Formula & Symmetry & Case & Method & Result & expt. \\
\hline
Zr$_3$Ir$_4$ & R$\bar{3}$, No. 148 & - & r2SCAN & unit-cell edge length a 12.30 Å; lattice parameter c 5.576 Å & - \\
Magnéli phase Ti$_4$O$_7$ & - & - & r2SCAN & unit-cell edge length a 5.590 Å; lattice constant b 6.903 Å; lattice parameter c 7.110 Å & a = 5.593 Å (X-ray diffraction, on the paper's own axes) \\
MgNb$_2$O$_6$ & P2$_1$/c, No. 14 & - & r2SCAN & unit-cell edge length a 5.229 Å; lattice constant b 4.779 Å; lattice parameter c 9.950 Å & - \\
InAl4P5 & I-4m2 & Ge substituting for In, 1 in 5 & r2SCAN & unit-cell edge length a 3.918 Å; lattice parameter c 27.77 Å; average nearest-neighbor distance at the 4-coordinate dopant site 2.398 Å; relative change in mean atomic volume -0.854 % & - \\